Crystal, Symmetry, Case, Theory, Average volume per atom [Å³/atom], measured
NaLaZn₂Cd₂P₄, "Pm, No. 6", -, CHGNet 0.3.0 (machine-learned potential), 21.8, -
B2 AuZn, Pm-3m, -3.6% biaxial strain in the (001) plane, SevenNet-0 (machine-learned potential), 16.4, unstrained AuZn (Pm-3m): volume = 16.23 Å³/atom (diffraction)
zirconium selenide ZrSe₂, "Fm-3m, No. 225", -, PBEsol, 23.0, -
ordered MgS₀.₆Te₀.₄, "R3m, No. 160", -, PBE, 27.3, -
SnGeSi₂O₈, "P3m1, No. 156", -, rigid-ion Morse (force field), 20.6, -
Ta3CB2, Amm2, -, MACE-MPA-0 (machine-learned potential), 11.9, -
Pt₃NiGeSi₃, "Pm, No. 6", -, PBE, 15.0, -
4H-SiC, -, (10-10) in-plane biaxial strain of -0.5%, Vashishta (force field), 10.2, unstrained SiC (R3m): volume = 10.36 Å³/atom (diffraction)
Ruddlesden-Popper Sr₂SnO₄, "I4/mmm, No. 139", (100) in-plane biaxial strain of -1%, PET-OMAD-S (machine-learned potential), 14.5, -
titanium vanadium nitride Ti₃V₂N₅, "R-3m, No. 166", pressure: 5 GPa, PET-MAD-S 1.6 (machine-learned potential), 9.0, -
cesium strontium arsenide Cs₅Sr₂As₃, "I4/mmm, No. 139", -, PBE, 43.4, -
Pt2CuAl, P4/mmm, +1.5% uniaxial strain along [110], PBE, 14.2, -
IrCo3GeSi3, R3, at 10 GPa, r²SCAN, 11.2, -
cubic perovskite CsSnI₃, -, uniaxial [111] strain of +2.4%, r²SCAN, 49.0, "unstrained CsSnI3 (Pnma): volume = 43.59 Å³/atom (300 K, diffraction)"
TiMo₇ intermetallic, "C2/m, No. 12", -, r²SCAN, 15.7, -
PtNi₂ intermetallic, "I4/mmm, No. 139", -, PBEsol, 12.1, -
GeSi₂, "Cm, No. 8", -, GFN1-xTB (tight binding), 22.7, -
AlIn3As4, P-43m, -, PBE, 27.9, -
TiSi₂O₆, "C222, No. 21", uniaxial [010] strain of -2.4%, LDA, 15.1, -
PbAs₂S₄, "Pnma, No. 62", pressure: 4 GPa, PBE, 20.9, PbAs2S4 (Pnma) at ambient pressure: volume = 23.16 Å³/atom (diffraction)
lanthanum titanium aluminum oxide La₃Ti₂AlO₉, "P4/mmm, No. 123", -, PBEsol, 11.5, -
NiAl₂ intermetallic, "Cmcm, No. 63", -, PBEsol, 13.1, -
InAlPAs, "Pmm2, No. 25", (001) in-plane biaxial strain of +1.5%, MACE-MPA-0 (machine-learned potential), 25.0, -
bcc Fe, Im-3m, +2.25% uniaxial strain along [110], MEAM (force field), 11.9, "unstrained Fe (Im-3m): volume = 11.64 Å³/atom (10 K, diffraction)"
wurtzite BeO, P63mc, +2.4% biaxial strain in the (10-10) plane, MACE-MPA-0 (machine-learned potential), 7.3, unstrained BeO (P63mc): volume = 6.90 Å³/atom (diffraction)
Fe₆CoPt intermetallic, "P4/mmm, No. 123", uniaxial [110] strain of -1.2%, SevenNet-l3i5 (machine-learned potential), 12.1, -
indium oxide In₂O₃, "P-3m1, No. 164", -, PBEsol, 12.4, In2O3 (R-3c): volume = 12.61 Å³/atom (diffraction)
tantalum niobium vanadium nitride TaNbVN₃, "P3m1, No. 156", pressure: 2 GPa, PBEsol, 9.7, -
double perovskite Cs2AgInBr6, Fm-3m, -, PET-MAD-S 1.6+D3(BJ) (machine-learned potential), 33.0, -
lead zirconium tantalum oxide Pb₂ZrTaO₆, "P4/mmm, No. 123", (001) in-plane biaxial strain of -0.75%, WC, 13.7, -
zincblende AlN, -, uniaxial [001] strain of -1%, CHGNet 0.3.0+D3(BJ) (machine-learned potential), 10.4, unstrained AlN (P63mc): volume = 10.43 Å³/atom (diffraction)
PbZnSSe, "P-6m2, No. 187", -, rev-vdW-DF2, 29.4, -